Calculated properties

hcp cadmium by SCAN -> isotropic shear modulus 24.9 GPa, E_iso 64.5 GPa, effective isotropic Poisson ratio 0.296, c11 136 GPa, c12 50.4 GPa, c13 36.8 GPa; vs measured: shear modulus = 24.1 GPa, Young's modulus = 50 GPa (hcp), Poisson's ratio = 0.3 (293 K, isotropic solid), C11 = 114.1 GPa (hcp (Mg type), single crystal), C12 = 39.8 GPa (single crystal, 298 K), C13 = 40.1 GPa (hcp, single crystal, 298 K)
jadarite LiNaHSiB3O8 by AM05 -> isotropic shear modulus 34.8 GPa, E_iso 85.1 GPa, effective isotropic Poisson ratio 0.222, c11 112 GPa, c12 22.2 GPa, c13 8.2 GPa
Ca4GdO(BO3)3 (space group Cm) by vdW-DF3-opt2 -> isotropic shear modulus 42.0 GPa, E_iso 111 GPa, effective isotropic Poisson ratio 0.323, c11 169 GPa, c12 67.6 GPa, c13 83.8 GPa
Cs2AgBiCl6 double perovskite (space group Fm-3m) by RPBE -> isotropic shear modulus 3.21 GPa, E_iso 9.03 GPa, effective isotropic Poisson ratio 0.405, c11 17.0 GPa, c12 15.2 GPa, c13 15.2 GPa; vs measured: C11 = 42.8 GPa (single crystal, 293 K, Brillouin light scattering), C12 = 21.2 GPa (single crystal, 293 K, Brillouin light scattering)
spinel-type potassium tetracyanomercurate by vdW-DF2 -> isotropic shear modulus 2.08 GPa, E_iso 6.01 GPa, effective isotropic Poisson ratio 0.442, c11 21.5 GPa, c12 15.3 GPa, c13 15.3 GPa
NiCr2O4 (nickel chromite) (space group Fd-3m) by B3LYP -> isotropic shear modulus 65.5 GPa, E_iso 176 GPa, effective isotropic Poisson ratio 0.343, c11 247 GPa, c12 156 GPa, c13 156 GPa; vs measured: C11 = 252 GPa (spinel), C12 = 140 GPa (spinel)
zircon-type holmium phosphate by rev-vdW-DF2 -> isotropic shear modulus 66.6 GPa, E_iso 174 GPa, effective isotropic Poisson ratio 0.309, c11 288 GPa, c12 30.8 GPa, c13 99.5 GPa; vs measured: Young's modulus = 170 GPa (polycrystal, 98% dense), Poisson's ratio = 0.299 (polycrystal, 98% dense)
AlB2-type MgB2 (space group P6/mmm) by r2SCAN -> isotropic shear modulus 128 GPa, E_iso 300 GPa, effective isotropic Poisson ratio 0.174, c11 448 GPa, c12 52.7 GPa, c13 33.2 GPa; vs measured: shear modulus = 115.6 GPa (polycrystal, 295 K, resonant ultrasound spectroscopy), Young's modulus = 385 GPa (single crystal, 60 mN load, inclusion grains in sintered sample, nanoindentation), Poisson's ratio = 0.181 (ceramic, resonant ultrasound spectroscopy)